{"formula": "RbFe2F6", "sg": "Fmmm", "xc": "r²SCAN+U", "calculated electronic band gap [eV]": 0.00}
{"formula": "Co2LaZn2", "sg": "I4/mmm", "xc": "DFT (r2SCAN)", "ΔEf [eV atom⁻¹]": -0.05}
{"formula": "Na2RaSb2", "sg": "I4/mmm", "xc": "hybrid DFT (HSE06)", "calculated electronic band gap [eV]": 0.20}
{"formula": "NbO4Si", "sg": "I41/amd", "xc": "DFT (PBE)", "V/N [Å³/atom]": 10.9}
{"formula": "BiCe4ClO4", "sg": "Cmmm", "xc": "r²SCAN+rVV10", "V/N [Å³/atom]": 20.8}
{"formula": "KMoO6Ta", "sg": "R3", "xc": "DFT (r2SCAN)", "ΔEf [eV atom⁻¹]": -2.50}
{"formula": "MoNb4Ru3", "sg": "Im-3m", "xc": "DFT (PBE)", "V/N [Å³/atom]": 16.1}
{"formula": "USb", "sg": "R-3m", "xc": "r²SCAN+rVV10", "max. atomic moment [μB]": 2.62, "magnetisation μ0M [T]": 0.55, "magnitude of the spin polarisation of the Fermi-level density of states [%]": 41, "energy change from FM to the most stable non-FM ordering [meV per magnetic atom]": 28, "expt.": "USb (Fm-3m): ordered moment = 2.8 μB (for U)"}
{"formula": "cuprous ferrite (CuFeO2)", "sg": "I-42d", "xc": "r²SCAN+U", "ΔEf [eV atom⁻¹]": -1.14, "expt.": "CuFeO2 (hexagonal): formation enthalpy = -513 kJ/mol, or -1.329 eV/atom (298 K)"}
{"formula": "Co7Ge", "sg": "Im-3m", "case": "compare: mixture", "xc": "DFT (LDA)", "LDA equilibrium volume [Å³/atom]": 10.44, "formation energy in the local density approximation [eV atom⁻¹]": 0.045, "highest LDA on-site magnetic moment [μB]": 1.60}
{"formula": "CrLi4Mn3O8", "sg": "C2/m", "xc": "r²SCAN+U", "remark": "the magnetic order is undecided", "max. atomic moment [μB]": 3.31, "magnetisation μ0M [T]": 0.00, "energy change from FM to the most stable non-FM ordering [meV per magnetic atom]": -44}
{"formula": "Br6Cs2GdLi", "sg": "Fm-3m", "xc": "DFT (PBE)", "mass density [g cm⁻³]": 4.23, "energy above the lowest-energy combination of other phases [meV/atom]": 3, "cohesive energy of the solid [eV atom⁻¹]": 3.35}
{"formula": "AgCl7Fe2", "sg": "C2/c", "case": "transition: Néel", "xc": "r²SCAN+U+rVV10 fit to orders", "paramagnetic Curie temperature θp by total-energy mapping of magnetic orders [K]": -414, "magnon band width W_mag (fit to spin configurations) [meV]": 38, "magnon velocity from energy mapping [km s⁻¹]": 16.4}
{"formula": "Ba2GdTaO6", "sg": "Fm-3m", "xc": "DFT (r2SCAN)", "net magnetization [Bohr magnetons per atom]": 0.70}
{"formula": "Co2Fe2MnO8Sn", "sg": "C2/m", "xc": "r²SCAN+U", "V/N [Å³/atom]": 11.5}
{"formula": "scandium trifluoride (ScF3)", "sg": "P63/mmc", "xc": "r²SCAN+rVV10", "mass density [g cm⁻³]": 2.79, "energy above the lowest-energy combination of other phases [meV/atom]": 303, "cohesive energy of the solid [eV atom⁻¹]": 5.70, "expt.": "ScF3 (Pm-3m): cohesive energy = 5.86 eV per atom (heats of formation); ScF3 (rhombohedral): density = 2.5 g/cm³"}
{"formula": "gallium tantalate (GaTaO4)", "sg": "Pc", "xc": "r²SCAN+rVV10", "mass density [g cm⁻³]": 8.60, "energy above the lowest-energy combination of other phases [meV/atom]": 27, "cohesive energy of the solid [eV atom⁻¹]": 6.51}
{"formula": "half-Heusler AuSnY", "xc": "DFT (r2SCAN)", "ΔEf [eV atom⁻¹]": -0.96}
{"formula": "BFeRe", "sg": "Pnma", "xc": "DFT (PBE)", "ΔEf [eV atom⁻¹]": -0.26}
{"formula": "Ba5Co2Nb2O14", "sg": "P-3m1", "xc": "r²SCAN+U", "ΔEf [eV atom⁻¹]": -2.66}
{"formula": "CaCuMg", "sg": "Pnma", "xc": "DFT (r2SCAN)", "net magnetization [Bohr magnetons per atom]": 0.00}
{"formula": "GdRhTl5", "sg": "P4/mmm", "xc": "DFT (r2SCAN)", "ΔEf [eV atom⁻¹]": -0.21}
{"formula": "AuNa2Tl", "sg": "Pnma", "case": "spin-restricted", "xc": "DFT (r2SCAN)", "ΔEf [eV atom⁻¹]": -0.26}
{"formula": "B2TaW3", "sg": "Fmm2", "xc": "DFT (r2SCAN)", "net magnetization [Bohr magnetons per atom]": 0.00}
{"formula": "ZnNi6O8", "sg": "Cmmm", "xc": "r²SCAN+U", "ΔEf [eV atom⁻¹]": -1.16}
{"formula": "zircon-type thorium orthosilicate", "xc": "r²SCAN+rVV10", "mass density [g cm⁻³]": 6.70, "energy above the lowest-energy combination of other phases [meV/atom]": -17, "cohesive energy of the solid [eV atom⁻¹]": 7.43, "expt.": "density = 6.668 g/cm³ (thorite (zircon type), 298 K, X-ray diffraction)"}
{"formula": "Al2Au2K", "sg": "I4/mmm", "case": "spin-restricted", "xc": "DFT (r2SCAN)", "ΔEf [eV atom⁻¹]": -0.36}
{"formula": "BCo3MnNd", "sg": "P6/mmm", "xc": "DFT (r2SCAN)", "mass density [g cm⁻³]": 7.98, "DOS(EF) [per eV per atom]": 0.62}
{"formula": "N2TiV", "sg": "Fd-3m", "xc": "DFT (r2SCAN)", "ΔEf [eV atom⁻¹]": -1.61}
{"formula": "UAs2", "sg": "Fm-3m", "xc": "DFT (PBE)", "ΔEf [eV atom⁻¹]": -0.35, "expt.": "UAs2 (P4/nmm): formation enthalpy = -251 kJ/mol, or -0.8671 eV/atom (298 K)"}
{"formula": "Cl6Cs2HgPd", "sg": "I4/mmm", "xc": "r²SCAN+rVV10", "ΔEf [eV atom⁻¹]": -1.48}
{"formula": "BEu3O7P", "sg": "R3m", "xc": "r²SCAN+rVV10", "ΔEf [eV atom⁻¹]": -3.09}